Calculations on BiTeF in P6₃mc, No. 186 with DFT (PBEsol) yield an E_form of -1.1 eV atom⁻¹.
Calculations on Au2NiIn in I-4m2 with SevenNet-0 (machine-learned potential) yield a bulk modulus B0 of 114 GPa.
Calculations on BaSrCa₂I₈ in Immm, No. 71 with DFT (PBEsol) yield an E_form of -1.8 eV atom⁻¹.
With HSE06 hybrid DFT, we obtain for Ga₄NP₂Sb in P3m1, No. 156 (-1% strain applied along the [11̄00] axis) a D(E) averaged from about 0.2 eV below to about 0.2 eV above EF of 0.068 states/eV per atom, a strain-induced change in total energy of 0.470 meV atom⁻¹ and a uniaxial stress (tension positive) of -0.949 GPa.
When unstrained YNbO4 (β-fergusonite, C2/c) is measured, the density is 5.57 g/cm³ (calculated from cell). With HSE06 hybrid DFT, we obtain for YNbO4 in P2/c (+1.2% uniaxial strain along [100]) an a-axis lattice constant of 5.157 Å, a b of 5.414 Å, a c-axis lattice parameter of 5.279 Å, a mass density of 5.573 g cm⁻³, a mean NN distance of 1.963 Å and a d_min(O–first shell) of 1.848 Å.
Calculations on CuAg in P6̄m2, No. 187 with SevenNet-0 (machine-learned potential) yield a bulk modulus B0 of 101 GPa.
With HSE06 hybrid DFT, we obtain for PdCu₂ in C2/m, No. 12 (-1.2% strain applied along the [100] axis) a calculated VBM–CBM gap of 0.0 eV.
Calculations on Ag₃ScCl₆ in R3̄, No. 148 with MACE-MPA-0 (machine-learned potential) yield a bulk modulus B0 of 35 GPa.
Experiment gives unstrained InGaZnO4 (R-3m) a band gap of 3.27 eV (powder, optical gap). With HSE06 hybrid DFT, we obtain for IGZO (InGaZnO₄) in R3m, No. 160 (+1% strain applied along the [0001] axis) a calculated direct band gap of 2.967 eV.
With DFT (PBEsol), we obtain for NbPt₂Ni in I4̄m2, No. 119 a bulk modulus B0 of 265 GPa.
Calculations on MgPdGa in P-6m2 with DFT (PBEsol) yield a wavenumber of the lowest-lying optical phonon at the Brillouin zone centre (negative if imaginary) of 79.04 cm^-1, a phonon-induced electrical resistivity parallel to the basal plane at 300 K of 6.661 micro-ohm cm, a c-axis resistivity due to electron-phonon scattering at 300 K of 16.30 micro-ohm cm, a λe-ph of 0.292 and an electronic mean free path ℓ at 300 K of 15.03 nm.
Experiment gives LaNbO4 (C2/c) a band gap of 4.35 eV (monoclinic fergusonite, powder, UV-vis diffuse reflectance). Calculations on m-lanthanum niobate with M11 yield a calculated direct band gap of 11.06 eV.